First-principles data

FeVS2Te2, ultrathin sheet
functional: DFT (PBE)
calculated band gap: 0.00 eV

alpha-quartz BeF2
functional: SevenNet-l3i5 (machine-learned potential)
volume: 11.5 Å³/atom
experimental value: volume 11.21 Å³/atom (100 K, diffraction)

Pb3Sb (Pm, #6)
functional: DFT (PBEsol)
mean Fermi velocity: 8.632 10⁵ m/s

fcc Fe
functional: PBE+rVV10L
density of states within about 0.2 eV of the Fermi level: 1.469 states/eV per atom
mean Fermi velocity: 3.801 10⁵ m/s
spin polarisation near the Fermi level: 12.01 %
shear modulus (Hill average): 147.1 GPa
Young's modulus (Hill average): 359.9 GPa
elastic constant C11: 348.4 GPa
experimental value: Young's modulus 120 GPa (austenite (fcc), 1185 K, dynamic technique), C11 154 GPa (fcc, 1428 K); Fe (α, Im-3m): shear modulus 82 GPa (293 K)

AuBi3 (P4/mmm, #123)
functional: optB88-vdW
density of states within about 0.2 eV of the Fermi level: 0.474 states/eV per atom

insoluble anhydrite (CaSO4), +0.8% [100] uniaxial strain
functional: mBJ
remark: doubtful
hole mass (harmonic mean over directions): 5.385 m_e

NbCu (R-3m)
functional: MACE-MPA-0 (machine-learned potential)
volume: 15.7 Å³/atom

WTe2, ultrathin sheet, both in-plane lattice constants changed by +3%
functional: DFT (PBEsol)
mean distance to the nearest neighbour: 2.726 Å
height between the outermost atoms: 3.539 Å
shortest distance from Te to its first shell of neighbours: 2.726 Å
longest distance from Te to its first shell of neighbours: 2.726 Å

Fe7Pt4Ni3 (Pm)
functional: DFT (PBEsol)
net magnetic moment: 1.61 μB/atom

Li8GeO6 (P63cm), +3% uniaxial strain along [1-100]
functional: rigid-ion Morse (force field)
energy relative to the unstrained cell: 2.570 meV/atom
uniaxial stress, positive in tension: 2.851 GPa

Eu2Mn2Zn3Sb (Cmcm, #63)
functional: PBE+U
largest spin moment on one atom: 6.760 μB

wurtzite InN (P63mc)
functional: PBE+D3(BJ)
lowest optical phonon at the zone centre (negative if imaginary): 82.28 cm⁻¹

Li4YTaO6 (C2), +0.8% uniaxial strain along [100]
functional: DFT (PBEsol)
longest distance from O to its first shell of neighbours: 2.419 Å
mean transverse strain: -0.155 %

LaNi5Sn (P63/mmc)
functional: DFT (PBE)
largest spin moment on one atom: 0.010 μB

TlBr (Fm-3m, #225), lattice fixed to that of TlI
functional: DFT (PBEsol)
bulk modulus: 9 GPa
experimental value: unstrained TlBr (CsCl type, Pm-3m): bulk modulus 22.4 GPa (300 K, adiabatic)

Sb2MnFeO6 (R3, #146), +1% [0001] uniaxial strain
functional: DFT (PBEsol)
net magnetic moment: 0.10 μB/atom

ScNbSi2 (Pmc21, #26), -1.5% (001) biaxial strain
functional: DFT (PBE)
calculated band gap: 0.00 eV

Ni3ZnTa2O9 (P3c1)
functional: PBE+U
net magnetic moment: 0.00 μB/atom

V3Co20B6 (Fm-3m, #225)
functional: DFT (PBE)
lattice constant a: 10.40 Å

AlN, +1% [11-20] uniaxial strain
functional: GW (G₀W₀@PBE)
calculated smallest direct gap: 5.415 eV
experimental value: unstrained AlN (P63mc): band gap 6.1 eV

ordered Ge0.25Si0.75 (P-4m2, #115), +1.5% (100) biaxial strain
functional: DFT (PBE)
energy relative to the unstrained cell: 5.476 meV/atom
mean in-plane stress, positive in tension: 2.710 GPa

VPtSi (F-43m, #216), 16 GPa
functional: DFT-LDA
volume: 14.6 Å³/atom

CaOsO3 (I4/mcm, #140)
functional: r2SCAN+rVV10
remark: doubtful: it includes the strain energy of another functional's geometry
formation energy: -1.93 eV/atom

ordered BaZr0.5Ti0.5O3 (P4/mmm, #123), -3% (110) biaxial strain
functional: rigid-ion Morse (force field)
energy relative to the unstrained cell: 25.93 meV/atom
mean in-plane stress, positive in tension: -10.73 GPa

Ce2HfO6 (I4/mmm, #139)
functional: DFT (PBEsol)
formation energy: -3.53 eV/atom

Mg3SeTe2 (P3m1, #156)
functional: DFT (PBE)
elastic Debye temperature: 205.9 K

CaCu5-type LaNi5 (P6/mmm, #191)
functional: DFT-LDA
density of states within about 0.2 eV of the Fermi level: 1.191 states/eV per atom
largest spin moment on one atom: 0.003 μB

Fe2Co2PdNi3 (Pmm2, #25)
functional: PW91
remark: doubtful: it includes the strain energy of another functional's geometry
formation energy: -0.02 eV/atom

Pb2TiSnO6 (I4/m), +1% biaxial strain in the (110) plane
functional: SevenNet-0 (machine-learned potential)
volume: 13.4 Å³/atom

CrMnSeTe (P3m1, #156)
functional: r2SCAN meta-GGA
remark: doubtful: it includes the strain energy of another functional's geometry
formation energy: 0.26 eV/atom

PbCdS2 (I4/mcm, #140), 3 GPa
functional: PW91
remark: doubtful: the gap is so narrow that the bands may be crossed or inverted
calculated band gap: 0.03 eV

InAlN2 (P-6m2)
functional: DFT (PBEsol)
mean electron effective mass: 0.14 m_e